Relaxed structures from a DFT study of interstitial Mo in TiO2 (P42/mnm)

They can include metastable forms and reference structures, such as a clean host or a free molecule. Learned potentials proposed many of the starting structures, and made any amorphous part.

A periodic cell (MoO52Ti26, charge +5, atomic moments summing to 0.9 μB), relaxed in r2SCAN with forces of up to 0.17 eV/Å left:
79
Lattice="9.1927 0 -2.9531 0 4.5963 -8.8593 4.5963 9.1927 0" pbc="T T T"
Ti 6.844 7.128 -10.386
O 10.043 8.384 -10.366
Ti 11.451 11.306 -10.415
O 8.198 10.094 -10.329
O 8.091 5.379 -10.19
O 10.173 13.011 -10.215
Ti 6.829 4.61 -8.891
Ti 9.542 4.579 -8.86
Mo 4.174 4.729 -8.852
O 10.562 6.079 -8.874
O 5.798 6.204 -8.857
O 3.171 7.782 -8.888
O 7.786 7.8 -8.86
Ti 4.532 9.202 -8.873
Ti 9.128 9.23 -8.861
O 10.518 10.619 -8.864
O 12.463 12.259 -8.857
O 7.736 12.383 -8.854
O 1.303 6.057 -8.835
O 5.929 10.601 -8.845
O 5.572 3.831 -7.519
O 8.093 5.381 -7.532
O 0.916 3.732 -7.439
Ti 11.518 6.975 -7.388
Ti 2.158 7.076 -7.434
O 10.088 8.35 -7.396
O 5.485 8.374 -7.37
O 3.629 10.052 -7.388
O 8.235 10.078 -7.373
O 3.591 5.477 -7.329
Ti 6.855 7.092 -7.306
O 12.829 10.041 -7.35
Ti 11.472 11.306 -7.347
Ti 6.822 11.408 -7.32
O 10.51 6.045 -5.952
O 3.197 3.188 -5.926
O 7.737 3.187 -5.93
Ti 9.049 4.599 -5.945
O 5.954 6.049 -5.934
O 3.185 7.817 -5.931
O 7.798 7.81 -5.881
Ti 4.57 9.18 -5.868
Ti 9.185 9.184 -5.949
O 5.931 10.632 -5.869
O 10.508 10.629 -5.887
Ti 4.694 4.607 -5.821
O 9.993 3.757 -4.461
O 3.667 5.503 -4.475
O 8.207 5.517 -4.465
Ti 11.425 6.872 -4.523
Ti 2.385 2.304 -4.427
Ti 6.863 2.277 -4.421
O 0.924 3.741 -4.371
O 5.476 3.723 -4.401
Ti 6.863 6.947 -4.362
O 5.48 8.324 -4.425
O 10.086 8.319 -4.439
O 8.286 10.087 -4.402
O 12.829 10.092 -4.429
O 1.355 1.418 -2.957
O 7.784 3.211 -2.978
Ti 4.45 4.626 -2.962
Ti 9.058 4.716 -2.976
O 5.913 6.045 -2.961
O 10.486 6.025 -2.989
Ti 9.235 9.181 -3.034
O 5.954 1.444 -2.919
O 3.161 3.205 -2.924
O 3.188 7.781 -2.95
O 7.788 7.79 -2.918
O 12.33 7.773 -2.932
Ti 13.619 9.149 -2.949
Ti 4.637 9.213 -2.908
O 3.587 0.87 -1.52
Ti 2.06 2.397 -1.473
O 5.47 3.791 -1.505
O 3.621 5.499 -1.465
Ti 6.756 6.856 -1.487
O 5.435 8.316 -1.424

A periodic cell (MoO52Ti26, charge +4, atomic moments summing to 1.8 μB), relaxed in r2SCAN with forces of up to 0.24 eV/Å left:
79
Lattice="9.1927 0 -2.9531 0 4.5963 -8.8593 4.5963 9.1927 0" pbc="T T T"
Ti 6.837 7.124 -10.387
O 10.053 8.372 -10.353
Ti 11.458 11.314 -10.415
O 8.203 10.086 -10.335
O 10.204 13.023 -10.258
O 8.092 5.381 -10.196
Ti 6.842 4.605 -8.872
Ti 9.535 4.577 -8.859
Mo 4.221 4.685 -8.859
O 10.54 6.087 -8.859
O 5.797 6.193 -8.864
O 3.168 7.791 -8.89
O 7.782 7.8 -8.86
Ti 4.524 9.219 -8.892
Ti 9.146 9.225 -8.861
O 10.512 10.637 -8.863
O 12.478 12.249 -8.858
O 7.734 12.366 -8.858
O 1.288 6.058 -8.835
O 5.922 10.6 -8.849
O 5.613 3.837 -7.471
O 8.089 5.382 -7.525
O 0.915 3.735 -7.442
Ti 2.206 7.031 -7.437
Ti 11.503 6.975 -7.384
O 5.481 8.371 -7.378
O 10.087 8.355 -7.39
O 12.828 10.037 -7.355
O 3.63 10.051 -7.388
O 8.231 10.074 -7.374
O 3.551 5.5 -7.298
Ti 6.858 7.097 -7.304
Ti 11.483 11.314 -7.335
Ti 6.829 11.407 -7.329
O 3.191 3.187 -5.933
O 7.752 3.176 -5.922
Ti 4.662 4.631 -5.873
Ti 9.069 4.59 -5.919
O 10.501 6.047 -5.948
O 5.948 6.062 -5.932
O 3.179 7.824 -5.921
O 7.796 7.81 -5.88
Ti 4.575 9.172 -5.868
Ti 9.18 9.185 -5.923
O 5.925 10.629 -5.876
O 10.511 10.628 -5.885
O 10.006 3.751 -4.464
O 3.656 5.516 -4.472
O 8.212 5.511 -4.453
Ti 11.416 6.895 -4.518
Ti 2.376 2.299 -4.433
Ti 6.841 2.295 -4.411
O 0.923 3.745 -4.375
O 5.462 3.73 -4.417
Ti 6.857 6.92 -4.364
O 5.481 8.324 -4.422
O 10.072 8.323 -4.43
O 8.276 10.095 -4.41
O 12.821 10.094 -4.429
O 1.335 1.426 -2.971
O 7.785 3.211 -2.975
Ti 4.449 4.623 -2.988
Ti 9.095 4.68 -2.966
O 5.913 6.041 -2.961
O 10.494 6.024 -2.985
Ti 9.205 9.196 -2.98
Ti 13.623 9.165 -2.951
O 5.945 1.454 -2.922
O 3.15 3.217 -2.94
O 3.181 7.79 -2.948
O 7.784 7.783 -2.919
O 12.341 7.769 -2.94
Ti 4.634 9.21 -2.902
O 3.552 0.913 -1.563
Ti 2.104 2.347 -1.473
O 5.466 3.789 -1.508
O 3.616 5.503 -1.476
Ti 6.775 6.852 -1.484
O 5.438 8.318 -1.426

A periodic cell (MoO52Ti26, charge +4), relaxed in r2SCAN with forces of up to 0.28 eV/Å left:
79
Lattice="9.1927 0 -2.9531 0 4.5963 -8.8593 4.5963 9.1927 0" pbc="T T T"
Ti 6.862 7.106 -10.384
O 10.047 8.371 -10.365
Ti 11.462 11.317 -10.409
O 8.208 10.096 -10.331
O 10.164 12.968 -10.258
O 8.078 5.389 -10.203
Ti 6.749 4.591 -8.871
Ti 9.475 4.572 -8.863
Mo 4.261 4.773 -8.857
O 10.545 6.064 -8.87
O 5.781 6.245 -8.859
O 3.175 7.776 -8.885
O 7.798 7.798 -8.859
Ti 4.552 9.202 -8.877
Ti 9.142 9.229 -8.862
O 10.527 10.613 -8.866
O 12.467 12.254 -8.861
O 7.737 12.398 -8.857
O 1.296 6.058 -8.84
O 5.938 10.602 -8.845
O 5.565 3.78 -7.471
O 8.078 5.39 -7.515
O 0.906 3.739 -7.434
Ti 2.172 7.048 -7.431
Ti 11.5 6.961 -7.396
O 10.085 8.346 -7.392
O 5.494 8.376 -7.363
O 3.635 10.048 -7.396
O 12.832 10.038 -7.351
O 8.239 10.082 -7.378
O 3.597 5.488 -7.32
Ti 6.878 7.087 -7.304
Ti 11.486 11.317 -7.349
Ti 6.849 11.451 -7.347
O 3.2 3.19 -5.919
O 7.746 3.181 -5.923
Ti 9.055 4.602 -5.944
O 5.95 6.049 -5.935
O 10.504 6.041 -5.949
O 3.179 7.815 -5.928
O 7.796 7.813 -5.876
Ti 4.58 9.188 -5.874
Ti 9.175 9.194 -5.943
O 5.933 10.641 -5.884
O 10.52 10.618 -5.885
Ti 4.664 4.607 -5.836
O 9.998 3.752 -4.463
O 3.663 5.502 -4.468
O 8.206 5.515 -4.46
Ti 11.427 6.883 -4.519
Ti 2.359 2.297 -4.43
Ti 6.849 2.283 -4.42
O 0.913 3.742 -4.381
O 5.475 3.729 -4.403
Ti 6.839 6.917 -4.36
O 5.479 8.325 -4.427
O 10.082 8.319 -4.438
O 8.279 10.091 -4.409
O 12.825 10.094 -4.43
O 1.347 1.418 -2.96
O 7.783 3.214 -2.979
Ti 4.461 4.626 -2.953
Ti 9.074 4.708 -2.973
O 10.499 6.016 -2.99
O 5.914 6.051 -2.95
O 3.184 7.778 -2.956
Ti 9.212 9.177 -3.021
O 5.951 1.445 -2.918
O 3.156 3.209 -2.932
O 7.783 7.792 -2.927
O 12.338 7.772 -2.942
Ti 4.629 9.202 -2.906
Ti 13.617 9.17 -2.941
O 3.59 0.884 -1.535
Ti 2.079 2.388 -1.476
O 5.481 3.793 -1.512
O 3.622 5.497 -1.46
Ti 6.791 6.892 -1.46
O 5.43 8.319 -1.426

A periodic cell (MoO128Ti64, charge +4), relaxed in r2SCAN with forces of up to 0.12 eV/Å left:
193
Lattice="-9.1927 -9.1927 0 9.1927 -9.1927 0 0 -9.1927 11.8124" pbc="T T T"
Ti -0.024 -13.764 -0.001
Ti 4.585 -13.762 -0.001
O 5.982 -12.367 -0.001
O -1.297 -10.731 0.001
O -6.018 -10.556 -0.001
O 3.166 -10.572 -0.001
Ti -9.185 -9.19 0.001
Ti 0.298 -9.245 0
O 1.387 -7.763 0.001
O 5.982 -7.782 -0.001
O -3.371 -7.534 0
O -5.962 -6.019 0
O -1.359 -5.975 0.001
O 3.189 -5.996 0.002
Ti 0.034 -4.535 0.006
O -1.083 -8.402 1.347
O -3.589 -10.021 1.385
O -0.893 -17.471 1.467
Ti -2.303 -16.084 1.469
Ti 2.218 -15.99 1.482
O -3.7 -14.68 1.484
O 0.895 -14.669 1.465
O -5.512 -12.896 1.476
O -0.92 -12.94 1.499
O 3.673 -12.887 1.466
Ti -2.314 -11.685 1.539
Ti -6.883 -11.49 1.506
Ti 2.332 -11.505 1.487
Ti 6.889 -11.461 1.467
O -8.287 -10.08 1.481
O 0.922 -10.07 1.531
O 5.484 -10.079 1.463
O -5.523 -8.31 1.547
O 3.671 -8.281 1.477
Ti 2.299 -6.855 1.511
O 0.914 -5.457 1.478
O -3.675 -5.41 1.5
O -0.904 -3.68 1.479
Ti -2.266 -6.674 1.554
Ti 0.008 -18.37 2.933
O -3.204 -16.981 2.947
O 3.2 -15.178 2.945
O 1.384 -12.392 2.949
O -5.937 -10.593 2.939
O -1.419 -10.618 2.937
O 7.789 -10.576 2.948
Ti 4.596 -9.186 2.913
O -3.196 -7.754 2.924
O 1.326 -7.763 2.932
Ti 0.035 -4.53 2.944
O 1.394 -16.964 2.953
O -1.389 -15.189 2.953
Ti -4.629 -13.815 2.953
Ti 0.015 -13.805 3.024
Ti 4.577 -13.747 3.002
O -7.791 -12.353 2.962
O -3.236 -12.393 2.986
O 5.975 -12.362 2.95
O 3.196 -10.598 2.956
Ti -0.08 -9.201 2.993
O -1.363 -5.97 2.989
O 3.183 -6.002 2.966
Ti -4.517 -9.197 3.072
O 0.91 -19.267 4.423
O -0.909 -17.482 4.433
O 3.719 -17.487 4.418
Ti -2.292 -16.078 4.405
Ti 2.322 -16.085 4.419
O -3.704 -14.685 4.426
O 0.907 -14.686 4.446
O 5.485 -14.674 4.424
O -5.511 -12.887 4.433
O -0.901 -12.892 4.431
O 3.675 -12.879 4.443
O 8.292 -12.873 4.425
Ti 2.262 -11.486 4.421
Ti 6.886 -11.483 4.397
O 0.862 -10.081 4.4
O 5.491 -10.074 4.422
O -0.934 -8.294 4.435
O 3.673 -8.291 4.409
Ti 2.242 -6.919 4.438
O 0.906 -5.475 4.426
Ti -6.865 -11.457 4.455
Ti -2.269 -11.494 4.479
O -3.67 -10.079 4.465
Ti -2.331 -6.894 4.482
Ti 4.574 -9.176 5.827
O 1.388 -21.559 5.899
O -1.394 -19.786 5.896
O 3.189 -19.759 5.919
Ti -0.004 -18.382 5.868
O -3.218 -16.97 5.896
O 1.391 -16.992 5.897
O 5.975 -16.97 5.914
O -5.999 -15.198 5.899
O -1.407 -15.179 5.908
O 3.192 -15.197 5.912
O 7.787 -15.178 5.904
Ti -4.606 -13.792 5.88
Ti -0.005 -13.789 5.949
Ti 4.58 -13.794 5.933
O -3.2 -12.385 5.911
O 1.387 -12.367 5.912
O 5.991 -12.385 5.897
O -1.393 -10.594 5.914
O 3.188 -10.566 5.893
Ti -0.004 -9.188 5.939
O 1.393 -7.801 5.912
Ti 0.003 -4.589 5.864
Ti 4.577 -18.368 5.985
Ti -2.278 -20.692 7.321
O -3.67 -19.274 7.347
Ti -2.341 -16.092 7.338
O -0.9 -22.085 7.379
Ti 2.265 -20.669 7.394
O 0.861 -19.272 7.41
O -5.472 -17.488 7.394
O -0.935 -17.487 7.375
O 3.671 -17.482 7.399
Ti -6.865 -16.08 7.381
Ti 2.24 -16.108 7.364
Ti 6.893 -16.078 7.41
O -8.284 -14.686 7.366
O -3.708 -14.674 7.389
O 0.904 -14.668 7.386
O 5.486 -14.685 7.385
O -5.518 -12.877 7.367
O -0.903 -12.874 7.389
O 3.68 -12.888 7.379
Ti -2.318 -11.478 7.406
Ti 2.323 -11.454 7.358
O -3.7 -10.075 7.388
O 0.908 -10.075 7.387
O -0.909 -8.289 7.377
Ti -4.52 -18.398 8.74
Ti 0.009 -23.001 8.785
O -3.236 -21.587 8.823
Ti -0.093 -18.4 8.816
O -1.365 -15.164 8.824
O 3.182 -15.197 8.845
Ti -4.626 -13.745 8.811
O 1.399 -12.354 8.849
O 1.383 -21.585 8.861
O -1.421 -19.812 8.872
O 3.194 -19.79 8.856
Ti 4.572 -18.38 8.896
O -7.799 -16.964 8.856
O 1.326 -16.955 8.88
O 5.987 -16.981 8.862
O -3.197 -16.947 8.888
O -5.993 -15.18 8.865
O 7.804 -15.189 8.857
Ti 4.555 -13.815 8.862
Ti 0.024 -13.715 8.867
O -3.221 -12.361 8.858
O -1.405 -10.576 8.862
O 3.255 -10.593 8.871
Ti -0.008 -9.183 8.872
O 0.895 -23.861 10.345
O -0.92 -22.132 10.31
O 3.671 -22.079 10.345
Ti -2.315 -20.877 10.268
Ti 2.312 -20.71 10.334
O 0.92 -19.263 10.28
O 5.48 -19.27 10.347
O -5.52 -17.503 10.264
O 3.671 -17.474 10.335
O 8.298 -17.472 10.343
Ti 6.885 -16.091 10.339
Ti -6.99 -16.002 10.316
Ti 2.275 -16.041 10.293
Ti -2.267 -15.861 10.261
O 0.914 -14.651 10.335
O 5.491 -14.681 10.327
O -3.676 -14.601 10.31
O -0.908 -12.874 10.333
O 3.679 -12.896 10.336
Ti -2.309 -11.467 10.34
Ti 2.295 -11.486 10.308
O 0.904 -10.08 10.327
O -3.588 -19.216 10.425
O -1.083 -17.594 10.465
O -1.399 -24.371 11.81
O -3.225 -21.592 11.81
O 1.358 -21.561 11.811
O 7.796 -19.771 11.81
Ti -2.397 -18.378 11.81
Ti 4.569 -18.355 11.808
Mo -4.848 -18.194 11.811
O -7.76 -16.99 11.81
Ti 4.555 -13.824 11.81
O 1.409 -12.367 11.81

A periodic cell (MoO52Ti26, charge +2, atomic moments summing to 1.9 μB), relaxed in r2SCAN with forces of up to 0.22 eV/Å left:
79
Lattice="9.1927 0 -2.9531 0 4.5963 -8.8593 4.5963 9.1927 0" pbc="T T T"
Ti 6.855 7.109 -10.367
Ti 11.47 11.339 -10.41
O 10.056 8.368 -10.346
O 8.208 10.08 -10.343
O 10.219 12.97 -10.304
O 8.084 5.398 -10.22
Ti 6.797 4.592 -8.862
Ti 9.468 4.575 -8.865
Mo 4.357 4.699 -8.86
O 5.81 6.243 -8.87
O 3.164 7.798 -8.891
O 7.797 7.806 -8.855
Ti 4.522 9.221 -8.903
Ti 9.171 9.23 -8.866
O 5.912 10.602 -8.851
O 10.517 10.637 -8.859
O 12.498 12.239 -8.861
O 7.743 12.333 -8.867
O 1.272 6.061 -8.836
O 10.509 6.089 -8.847
O 8.076 5.392 -7.501
O 0.919 3.751 -7.436
O 5.621 3.777 -7.42
Ti 2.244 6.974 -7.428
Ti 11.491 6.964 -7.39
O 5.481 8.368 -7.374
O 10.075 8.355 -7.379
O 3.629 10.043 -7.393
O 12.828 10.033 -7.355
O 8.233 10.077 -7.37
Ti 6.857 11.436 -7.371
O 3.537 5.55 -7.27
Ti 6.874 7.082 -7.31
Ti 11.49 11.334 -7.328
O 3.196 3.191 -5.936
O 7.766 3.168 -5.913
Ti 4.601 4.625 -5.924
Ti 9.086 4.584 -5.894
O 10.495 6.048 -5.939
O 5.944 6.059 -5.928
O 3.163 7.837 -5.904
O 7.788 7.81 -5.873
Ti 4.583 9.182 -5.884
Ti 9.167 9.185 -5.901
O 5.921 10.637 -5.891
O 10.52 10.61 -5.878
O 10.013 3.747 -4.464
O 3.641 5.523 -4.47
Ti 11.408 6.913 -4.511
Ti 2.342 2.298 -4.439
Ti 6.809 2.306 -4.404
O 5.458 3.73 -4.426
O 0.917 3.754 -4.388
O 8.214 5.509 -4.444
Ti 6.831 6.878 -4.362
O 5.481 8.324 -4.423
O 10.067 8.324 -4.423
O 8.261 10.102 -4.411
O 12.816 10.092 -4.428
O 1.313 1.442 -2.991
O 3.141 3.227 -2.959
O 7.779 3.212 -2.981
Ti 4.465 4.621 -3.004
Ti 9.131 4.649 -2.952
O 5.907 6.037 -2.96
O 10.51 6.014 -2.989
O 3.176 7.793 -2.95
Ti 13.639 9.189 -2.961
O 5.937 1.459 -2.917
O 7.782 7.783 -2.924
O 12.362 7.761 -2.947
Ti 4.623 9.211 -2.914
Ti 9.163 9.198 -2.937
O 3.519 0.942 -1.588
Ti 2.157 2.31 -1.468
O 5.466 3.792 -1.516
O 3.615 5.502 -1.482
Ti 6.818 6.882 -1.453
O 5.445 8.327 -1.435

A periodic cell (MoO52Ti26, charge +6), relaxed in r2SCAN with forces of up to 0.15 eV/Å left:
79
Lattice="9.1927 0 -2.9531 0 4.5963 -8.8593 4.5963 9.1927 0" pbc="T T T"
Ti 6.809 7.157 -10.401
O 10.029 8.392 -10.363
Ti 11.442 11.309 -10.402
O 8.182 10.096 -10.327
O 8.136 5.376 -10.193
O 10.177 13.05 -10.172
Ti 9.63 4.55 -8.858
Ti 6.943 4.665 -8.913
O 10.581 6.075 -8.878
O 5.807 6.153 -8.861
O 3.149 7.804 -8.887
O 7.767 7.801 -8.864
Ti 4.501 9.22 -8.872
Ti 9.111 9.228 -8.859
O 10.502 10.628 -8.861
O 12.47 12.253 -8.855
O 7.768 12.359 -8.856
Mo 4.148 4.634 -8.837
O 1.292 6.063 -8.832
O 5.92 10.606 -8.846
O 5.566 3.867 -7.562
O 8.124 5.379 -7.545
O 5.538 12.902 -7.459
O 3.59 5.486 -7.389
Ti 11.505 6.972 -7.363
Ti 2.141 7.097 -7.435
O 10.083 8.349 -7.4
O 5.472 8.376 -7.38
O 3.623 10.06 -7.38
O 8.228 10.075 -7.369
Ti 11.478 11.311 -7.357
Ti 6.829 7.112 -7.32
O 12.827 10.042 -7.348
Ti 6.783 11.347 -7.28
O 10.512 6.052 -5.95
O 3.174 3.188 -5.935
O 7.725 3.199 -5.938
Ti 9.052 4.6 -5.939
O 5.959 6.051 -5.937
O 3.178 7.814 -5.933
O 7.795 7.816 -5.894
Ti 4.537 9.148 -5.861
Ti 9.199 9.188 -5.948
O 10.503 10.638 -5.897
Ti 4.718 4.612 -5.827
O 5.928 10.614 -5.839
O 9.984 3.762 -4.457
O 3.669 5.499 -4.49
O 8.212 5.53 -4.469
Ti 11.433 6.883 -4.506
Ti 2.407 2.303 -4.411
Ti 6.877 2.266 -4.429
O 5.463 3.721 -4.41
Ti 6.888 6.974 -4.386
O 5.473 8.319 -4.425
O 10.081 8.325 -4.427
O 8.296 10.086 -4.388
O 12.833 10.09 -4.43
O 0.942 3.729 -4.348
O 7.772 3.219 -2.986
Ti 4.429 4.623 -2.976
Ti 9.051 4.724 -2.977
O 5.912 6.034 -2.991
O 10.477 6.038 -2.979
Ti 13.642 9.139 -2.959
Ti 9.241 9.182 -3.024
O 1.368 1.408 -2.944
O 5.958 1.446 -2.919
O 3.166 3.202 -2.909
O 3.185 7.786 -2.945
O 7.78 7.795 -2.902
O 12.321 7.783 -2.924
Ti 4.645 9.217 -2.915
Ti 2.048 2.403 -1.462
O 5.456 3.8 -1.5
O 3.618 5.512 -1.472
Ti 6.711 6.805 -1.531
O 3.599 0.876 -1.449
O 5.447 8.31 -1.426

A periodic cell (MoO52Ti26, charge +3, atomic moments summing to 2.8 μB), relaxed in r2SCAN with forces of up to 0.25 eV/Å left:
79
Lattice="9.1927 0 -2.9531 0 4.5963 -8.8593 4.5963 9.1927 0" pbc="T T T"
Ti 6.836 7.132 -10.381
Ti 11.457 11.331 -10.414
O 10.059 8.368 -10.347
O 8.204 10.073 -10.341
O 10.221 13.005 -10.259
O 8.095 5.381 -10.2
Ti 6.866 4.612 -8.862
Ti 9.538 4.582 -8.865
Mo 4.278 4.68 -8.859
O 5.819 6.2 -8.87
O 3.163 7.799 -8.895
O 7.782 7.803 -8.857
Ti 4.507 9.233 -8.903
Ti 9.166 9.22 -8.867
O 10.513 10.638 -8.858
O 12.488 12.247 -8.858
O 7.721 12.321 -8.87
O 1.282 6.055 -8.833
O 10.521 6.103 -8.847
O 5.906 10.595 -8.85
O 5.627 3.815 -7.464
O 8.086 5.382 -7.521
O 0.922 3.744 -7.443
Ti 2.254 6.99 -7.432
Ti 11.498 6.98 -7.377
O 5.472 8.364 -7.381
O 10.081 8.356 -7.381
O 3.623 10.05 -7.389
O 12.824 10.036 -7.356
O 8.23 10.072 -7.371
Ti 6.849 11.411 -7.358
O 3.538 5.542 -7.263
Ti 6.857 7.105 -7.302
Ti 11.483 11.324 -7.324
O 3.195 3.189 -5.939
O 7.757 3.172 -5.918
Ti 4.623 4.63 -5.906
Ti 9.085 4.581 -5.89
O 5.951 6.058 -5.931
O 10.498 6.05 -5.942
O 3.169 7.84 -5.906
O 7.793 7.808 -5.874
Ti 4.579 9.182 -5.875
Ti 9.169 9.185 -5.91
O 5.92 10.632 -5.885
O 10.509 10.624 -5.882
O 10.012 3.747 -4.464
O 3.646 5.524 -4.473
Ti 11.41 6.911 -4.511
Ti 2.354 2.3 -4.439
Ti 6.823 2.299 -4.403
O 5.455 3.732 -4.424
O 0.924 3.751 -4.382
O 8.216 5.505 -4.447
Ti 6.844 6.888 -4.36
O 5.48 8.325 -4.422
O 10.067 8.33 -4.424
O 8.265 10.097 -4.409
O 12.817 10.095 -4.428
O 1.313 1.443 -2.991
O 3.142 3.225 -2.957
O 7.784 3.208 -2.98
Ti 4.454 4.622 -3.005
Ti 9.125 4.649 -2.952
O 5.907 6.033 -2.968
O 10.496 6.026 -2.984
Ti 9.171 9.197 -2.955
Ti 13.639 9.177 -2.966
O 5.941 1.457 -2.918
O 3.177 7.798 -2.945
O 7.789 7.777 -2.92
O 12.351 7.766 -2.941
Ti 4.634 9.214 -2.911
O 3.518 0.933 -1.596
Ti 2.149 2.306 -1.469
O 5.459 3.788 -1.51
O 3.609 5.507 -1.482
Ti 6.799 6.855 -1.465
O 5.441 8.322 -1.433

A periodic cell (MoO52Ti26, charge +4), relaxed in HSE06 with forces of up to 0.17 eV/Å left:
79
Lattice="9.1927 0 -2.9531 0 4.5963 -8.8593 4.5963 9.1927 0" pbc="T T T"
Ti 6.861 7.124 -10.391
O 10.036 8.362 -10.359
Ti 11.472 11.297 -10.403
O 8.224 10.097 -10.336
O 8.077 5.386 -10.193
O 10.161 12.97 -10.247
Ti 6.721 4.591 -8.877
Ti 9.485 4.614 -8.863
Mo 4.285 4.786 -8.857
O 10.562 6.069 -8.868
O 5.791 6.241 -8.862
O 3.165 7.783 -8.882
O 7.778 7.806 -8.86
Ti 4.56 9.221 -8.882
Ti 9.136 9.231 -8.863
O 10.541 10.592 -8.866
O 12.424 12.26 -8.86
O 7.697 12.409 -8.855
O 1.319 6.067 -8.839
O 5.949 10.606 -8.847
O 5.565 3.786 -7.484
O 8.077 5.386 -7.52
O 0.882 3.748 -7.416
Ti 11.511 6.976 -7.394
Ti 2.172 7.064 -7.444
O 10.066 8.343 -7.391
O 5.484 8.373 -7.362
O 12.844 10.041 -7.356
O 3.648 10.051 -7.398
O 8.252 10.088 -7.379
Ti 11.499 11.295 -7.355
O 3.622 5.477 -7.317
Ti 6.879 7.099 -7.292
Ti 6.856 11.466 -7.345
Ti 9.174 9.188 -5.952
O 3.186 3.184 -5.912
O 7.741 3.171 -5.924
Ti 9.038 4.568 -5.949
O 10.52 6.043 -5.948
O 5.964 6.052 -5.927
O 3.173 7.819 -5.92
O 7.785 7.816 -5.885
Ti 4.599 9.175 -5.87
O 5.948 10.638 -5.886
O 10.534 10.609 -5.889
Ti 4.677 4.624 -5.831
O 9.991 3.746 -4.466
O 3.684 5.499 -4.466
O 8.224 5.507 -4.46
Ti 11.413 6.872 -4.54
Ti 2.361 2.3 -4.443
Ti 6.839 2.268 -4.417
O 5.466 3.73 -4.416
O 0.892 3.754 -4.393
O 5.471 8.328 -4.42
O 10.067 8.319 -4.435
O 8.286 10.089 -4.405
O 12.835 10.087 -4.417
Ti 6.829 6.901 -4.337
O 1.351 1.424 -2.951
O 7.766 3.215 -2.977
Ti 4.451 4.608 -2.955
Ti 9.077 4.718 -2.973
O 10.511 6.009 -2.984
O 3.166 7.779 -2.953
Ti 9.204 9.18 -3.032
O 5.963 1.449 -2.927
O 3.147 3.207 -2.942
O 5.933 6.052 -2.949
O 7.776 7.786 -2.931
O 12.331 7.764 -2.942
Ti 13.594 9.134 -2.939
Ti 4.646 9.219 -2.9
O 3.613 0.869 -1.54
Ti 2.068 2.39 -1.467
O 5.469 3.79 -1.508
O 3.635 5.491 -1.468
Ti 6.808 6.909 -1.446
O 5.413 8.321 -1.433

A periodic cell (MoO52Ti26, charge +2), relaxed in HSE06 with forces of up to 0.15 eV/Å left:
79
Lattice="9.1927 0 -2.9531 0 4.5963 -8.8593 4.5963 9.1927 0" pbc="T T T"
Ti 6.862 6.98 -10.354
O 8.269 10.01 -10.362
O 10.184 12.905 -10.396
O 8.209 5.478 -10.26
O 10.119 8.379 -10.297
Ti 11.526 11.405 -10.313
Ti 4.944 4.48 -8.862
O 10.587 6.027 -8.851
O 1.13 6.292 -8.859
O 3.22 7.764 -8.855
O 7.796 7.793 -8.854
Ti 4.59 9.187 -8.85
O 5.976 10.621 -8.853
O 8.049 12.109 -8.854
O 12.44 12.352 -8.867
Mo 2.307 4.615 -8.846
Ti 9.215 4.626 -8.793
O 6 6.024 -8.844
Ti 9.194 9.174 -8.846
O 10.593 10.632 -8.837
O 1.014 3.814 -7.482
O 3.595 5.382 -7.472
O 8.302 5.489 -7.398
Ti 6.927 6.925 -7.361
Ti 11.503 6.919 -7.373
Ti 2.262 6.962 -7.37
O 5.514 8.316 -7.38
O 10.111 8.312 -7.376
O 3.705 10.057 -7.37
O 12.919 10.07 -7.354
Ti 6.924 11.409 -7.367
Ti 11.578 11.458 -7.374
O 5.591 3.725 -7.314
O 8.28 10.01 -7.339
O 3.209 3.175 -5.905
O 7.806 3.184 -5.885
Ti 4.587 4.585 -5.865
Ti 9.164 4.589 -5.878
O 5.968 6.024 -5.919
O 10.587 6.037 -5.909
O 3.217 7.791 -5.889
O 7.802 7.757 -5.89
Ti 4.64 9.144 -5.91
Ti 9.224 9.208 -5.913
O 5.997 10.594 -5.884
O 10.585 10.607 -5.912
O 10.112 3.786 -4.464
O 12.798 10.062 -4.486
Ti 2.299 2.305 -4.43
Ti 6.815 2.329 -4.424
O 0.899 3.716 -4.426
O 5.474 3.72 -4.443
O 3.697 5.492 -4.436
O 8.278 5.481 -4.421
Ti 6.891 6.869 -4.436
Ti 11.461 6.875 -4.45
O 5.501 8.299 -4.409
O 10.085 8.301 -4.399
O 8.298 10.071 -4.417
O 3.199 3.197 -2.963
O 7.798 3.16 -2.96
O 5.977 5.998 -2.955
O 12.392 7.763 -2.953
Ti 4.621 9.203 -2.975
Ti 9.165 9.165 -3
Ti 8.849 0.113 -2.937
O 1.389 1.421 -2.941
O 5.952 1.437 -2.93
Ti 4.544 4.638 -2.931
Ti 9.21 4.612 -2.948
O 10.594 5.997 -2.945
O 3.231 7.765 -2.924
O 7.803 7.764 -2.943
Ti 2.266 2.374 -1.486
O 5.492 3.732 -1.474
O 3.682 5.472 -1.464
Ti 6.929 6.803 -1.492
O 3.592 0.787 -1.367
O 5.619 8.415 -1.365
